DFT results

## thallium fluoride [Pbcm]
r2SCAN+rVV10 results
shear modulus: 9.4 GPa
Young's modulus: 24.7 GPa
Poisson ratio: 0.32
density: 9.07 g/cm³
hydrostatic bulk modulus: 21.5 GPa
universal anisotropy index: 1.1
expt.: density = 8.36 g/cm³ (orthorhombic), bulk modulus = 19.1 GPa

## BaCuScTe3 [P21/m]
r2SCAN+rVV10 results
shear modulus: 23.1 GPa
Young's modulus: 58.5 GPa
Poisson ratio: 0.27
density: 5.76 g/cm³
hydrostatic bulk modulus: 41.0 GPa
universal anisotropy index: 0.81

## Ir2NbAl [P4/mmm]
r2SCAN meta-GGA results
shear modulus: 142 GPa
Young's modulus: 362 GPa
Poisson ratio: 0.27
density: 14.3 g/cm³
hydrostatic bulk modulus: 266 GPa
universal anisotropy index: 0.16

## YFe2GeSi [I4mm]
r2SCAN meta-GGA results
shear modulus: 66.6 GPa
Young's modulus: 169 GPa
Poisson ratio: 0.27
density: 6.20 g/cm³
hydrostatic bulk modulus: 120 GPa
universal anisotropy index: 0.33

## C26H40O2 [P-1]
r2SCAN+rVV10 results
shear modulus: 5.9 GPa
Young's modulus: 15.5 GPa
Poisson ratio: 0.32
density: 1.21 g/cm³
hydrostatic bulk modulus: 10.8 GPa
universal anisotropy index: 8.0

## K4CaNp3O12 [Im-3m]
r2SCAN meta-GGA results
shear modulus: 56.8 GPa
Young's modulus: 145 GPa
Poisson ratio: 0.27
density: 5.87 g/cm³
hydrostatic bulk modulus: 106 GPa
universal anisotropy index: 0.68

## tetragonal magnesium manganite
r2SCAN+U results
shear modulus: 61.4 GPa
Young's modulus: 161 GPa
Poisson ratio: 0.31
density: 4.30 g/cm³
hydrostatic bulk modulus: 141 GPa
universal anisotropy index: 1.1
expt.: MgMn2O4 (tetragonal spinel, I41/amd): bulk modulus = 156 GPa (high-pressure synchrotron powder XRD)

## Pd4PtCu4 [I4/mmm]
r2SCAN meta-GGA results
shear modulus: 55.0 GPa
Young's modulus: 150 GPa
Poisson ratio: 0.36
density: 11.9 g/cm³
hydrostatic bulk modulus: 182 GPa
universal anisotropy index: 1.4

## AgZnPS4 [Pna21]
r2SCAN meta-GGA results
shear modulus: 21.5 GPa
Young's modulus: 55.1 GPa
Poisson ratio: 0.28
density: 3.77 g/cm³
hydrostatic bulk modulus: 41.2 GPa
universal anisotropy index: 0.21
expt.: density = 3.829 g/cm³ (orthorhombic, calculated from X-ray cell)

## CaRhIr2B2 [Cmmm]
r2SCAN meta-GGA results
shear modulus: 130 GPa
Young's modulus: 329 GPa
Poisson ratio: 0.26
density: 11.5 g/cm³
hydrostatic bulk modulus: 231 GPa
universal anisotropy index: 0.09

## KHo2CuSe4 [Cmcm]
r2SCAN+rVV10 results
shear modulus: 30.3 GPa
Young's modulus: 76.5 GPa
Poisson ratio: 0.26
density: 6.27 g/cm³
hydrostatic bulk modulus: 53.0 GPa
universal anisotropy index: 0.46

## Ni13In9 [C2/m]
r2SCAN meta-GGA results
shear modulus: 53.2 GPa
Young's modulus: 142 GPa
Poisson ratio: 0.33
density: 9.35 g/cm³
hydrostatic bulk modulus: 141 GPa
universal anisotropy index: 0.47

## ytterbium orthoaluminate perovskite
r2SCAN meta-GGA results
shear modulus: 126 GPa
Young's modulus: 316 GPa
Poisson ratio: 0.26
density: 8.27 g/cm³
hydrostatic bulk modulus: 217 GPa
universal anisotropy index: 0.23

## Cs2SiTe2S [C2/m]
r2SCAN+rVV10 results
shear modulus: 5.7 GPa
Young's modulus: 14.8 GPa
Poisson ratio: 0.29
density: 3.96 g/cm³
hydrostatic bulk modulus: 11.5 GPa
universal anisotropy index: 5.9

## Zr2SiAs3 [P-4m2]
r2SCAN meta-GGA results
shear modulus: 57.9 GPa
Young's modulus: 150 GPa
Poisson ratio: 0.29
density: 6.49 g/cm³
hydrostatic bulk modulus: 120 GPa
universal anisotropy index: 1.6

## MnCu2Au2 [C2/m]
r2SCAN meta-GGA results
shear modulus: 40.8 GPa
Young's modulus: 112 GPa
Poisson ratio: 0.37
density: 13.1 g/cm³
hydrostatic bulk modulus: 142 GPa
universal anisotropy index: 1.5

## SrAg2MnV2O8 [C2/c]
r2SCAN+U results
shear modulus: 21.5 GPa
Young's modulus: 57.5 GPa
Poisson ratio: 0.34
density: 5.18 g/cm³
hydrostatic bulk modulus: 37.5 GPa
universal anisotropy index: 5.5

## Ca2Bi10O17 [P1]
r2SCAN+rVV10 results
shear modulus: 14.6 GPa
Young's modulus: 39.1 GPa
Poisson ratio: 0.34
density: 8.38 g/cm³
hydrostatic bulk modulus: 37.6 GPa
universal anisotropy index: 9.2

## Ba4Te3S [P2/c]
r2SCAN+rVV10 results
shear modulus: 20.1 GPa
Young's modulus: 50.6 GPa
Poisson ratio: 0.26
density: 4.95 g/cm³
hydrostatic bulk modulus: 35.0 GPa
universal anisotropy index: 1.4

## V3Ir5 [Amm2]
r2SCAN meta-GGA results
shear modulus: 169 GPa
Young's modulus: 429 GPa
Poisson ratio: 0.27
density: 16.8 g/cm³
hydrostatic bulk modulus: 312 GPa
universal anisotropy index: 0.15

## Mg6ZnFeO8 [Cmmm]
r2SCAN+U results
shear modulus: 94.7 GPa
Young's modulus: 240 GPa
Poisson ratio: 0.27
density: 4.32 g/cm³
hydrostatic bulk modulus: 172 GPa
universal anisotropy index: 1.5

## TlBe2(BO3)F2 [R32]
r2SCAN meta-GGA results
shear modulus: 38.1 GPa
Young's modulus: 94.2 GPa
Poisson ratio: 0.24
density: 4.74 g/cm³
hydrostatic bulk modulus: 37.4 GPa
universal anisotropy index: 5.2

## DyPdGe [Imm2]
r2SCAN meta-GGA results
shear modulus: 50.7 GPa
Young's modulus: 132 GPa
Poisson ratio: 0.30
density: 9.80 g/cm³
hydrostatic bulk modulus: 106 GPa
universal anisotropy index: 0.21

## Mn3Co8Si5 [Pm-3m]
r2SCAN meta-GGA results
shear modulus: 128 GPa
Young's modulus: 325 GPa
Poisson ratio: 0.27
density: 7.46 g/cm³
hydrostatic bulk modulus: 238 GPa
universal anisotropy index: 0.46

## Sr2ZnO3 [Immm]
r2SCAN meta-GGA results
shear modulus: 51.9 GPa
Young's modulus: 133 GPa
Poisson ratio: 0.28
density: 5.35 g/cm³
hydrostatic bulk modulus: 99.7 GPa
universal anisotropy index: 0.83

## Y4GaSnN [Cmcm]
r2SCAN meta-GGA results
shear modulus: 50.3 GPa
Young's modulus: 124 GPa
Poisson ratio: 0.24
density: 5.44 g/cm³
hydrostatic bulk modulus: 77.9 GPa
universal anisotropy index: 0.34

## BaIr2BAs [I4mm]
r2SCAN meta-GGA results
shear modulus: 60.3 GPa
Young's modulus: 151 GPa
Poisson ratio: 0.25
density: 10.4 g/cm³
hydrostatic bulk modulus: 93.3 GPa
universal anisotropy index: 1.3

## TaW [P21/m]
r2SCAN meta-GGA results
shear modulus: 78.8 GPa
Young's modulus: 214 GPa
Poisson ratio: 0.36
density: 18 g/cm³
hydrostatic bulk modulus: 256 GPa
universal anisotropy index: 0.18

## La3Co2Ga4 [C2/m]
r2SCAN meta-GGA results
shear modulus: 31.6 GPa
Young's modulus: 81.1 GPa
Poisson ratio: 0.28
density: 6.91 g/cm³
hydrostatic bulk modulus: 60.3 GPa
universal anisotropy index: 0.95

## BaNb7O9 [P4/mmm]
r2SCAN meta-GGA results
shear modulus: 131 GPa
Young's modulus: 327 GPa
Poisson ratio: 0.25
density: 7.04 g/cm³
hydrostatic bulk modulus: 214 GPa
universal anisotropy index: 0.34

## EuIBr [Pnma]
r2SCAN+rVV10 results
shear modulus: 16.6 GPa
Young's modulus: 42.9 GPa
Poisson ratio: 0.29
density: 6.22 g/cm³
hydrostatic bulk modulus: 34.8 GPa
universal anisotropy index: 0.68

## ZnScCrO4 [Imma]
r2SCAN+U results
shear modulus: 78.0 GPa
Young's modulus: 204 GPa
Poisson ratio: 0.31
density: 4.86 g/cm³
hydrostatic bulk modulus: 177 GPa
universal anisotropy index: 0.23